Computed values

Formula & Space group & System & experiment & Theory & Result \\
\hline
NiCu5Al4 & P3m1 & - & - & DFT-r2SCAN & lattice constant a 2.668 Å; lattice constant c 21.02 Å; density 6.207 g/cm³; mean distance to the nearest neighbour 2.549 Å \\
ordered W$_{0.6}$Mo$_{0.4}$ & Fmmm, No. 69 & ε_[001] = +1.5%, uniaxial & - & DFT (LDA) & volume 15.4 Å³ per atom \\
HfRuGe & Pnma & -1% biaxial strain in the (100) plane & - & DFT-PBEsol & volume 16.0 Å³ per atom \\
Ru$_{2}$NiAl$_{3}$ & P4/mmm, No. 123 & keeping the Fe$_{2}$NiAl$_{3}$ lattice & - & rev-vdW-DF2+SOC & calculated band gap 0.00 eV \\
LaSeF & P63/mmc & -1% biaxial strain in the (0001) plane & unstrained LaSeF (P63/mmc): band gap = 2.81 eV (powder, diffuse reflectance) & DFT-PBEsol & calculated band gap 1.51 eV \\
SrIn$_{4}$Ge$_{3}$ & P4/mmm, No. 123 & - & - & MS-PBEl & energy of formation -0.12 eV per atom \\
CAl$_{4}$Cl$_{6}$O & R3m, No. 160 & under 1 GPa & - & r2SCAN+D3(BJ) & volume 24.5 Å³ per atom \\
MgPtSn & F$\bar{4}$3m, No. 216 & - & - & MACE-MPA-0 (machine-learned potential) & bulk modulus 78 GPa \\
V$_{2}$CuGa & Ama2, No. 40 & - & - & PBEsol+DMFT & largest lasting moment of a d shell in the paramagnet 0.576 μB; largest instantaneous moment of a d shell 2.038 μB; mass enhancement of the quasiparticles 1.456 \\
VNi$_{6}$Si & P4/mmm, No. 123 & ε_[100] = -1.6%, uniaxial & - & DFT-r2SCAN & volume 10.6 Å³ per atom \\
Ca2NF & Fd-3m & - & - & PET-MAD-S 1.6 (machine-learned potential) & shear modulus (Hill average) 51.85 GPa; Young's modulus (Hill average) 125.8 GPa; elastic constant C11 130.4 GPa; elastic constant C12 44.65 GPa; elastic constant C44 58.88 GPa; Poisson's ratio (Hill average) 0.214 \\
FeCo$_{6}$Pt$_{7}$ & C2/m, No. 12 & - & - & DFT-PBEsol & shortest distance from Co to its first shell of neighbours 2.620 Å; longest distance from Co to its first shell of neighbours 2.676 Å \\
Ba$_{2}$SrRuS$_{6}$ & R$\bar{3}$, No. 148 & - & - & DFT-PBEsol & energy of formation -1.15 eV per atom \\
NbMnAl & P63/mmc & spins ferromagnetic & - & rev-vdW-DF2 & density of states within about 0.4 eV of the Fermi level 0.776 states/eV per atom; spin polarisation near the Fermi level -26.82 %; largest spin moment on one atom 2.288 μB \\
Zr$_{3}$NbAl$_{2}$C$_{2}$ & P3m1, No. 156 & (0001) in-plane biaxial strain of -1% & - & DFT-r2SCAN & density of states within about 0.2 eV of the Fermi level 0.353 states/eV per atom; energy relative to the unstrained cell 2.946 meV/atom; mean in-plane stress, positive in tension -2.941 GPa \\
TaRu & P4/mmm, No. 123 & (100) in-plane biaxial strain of -1% & - & DFT (LDA) & density of states within about 0.2 eV of the Fermi level 0.986 states/eV per atom; mean Fermi velocity 5.018 10⁵ m/s; energy relative to the unstrained cell 3.597 meV/atom; mean in-plane stress, positive in tension -3.533 GPa \\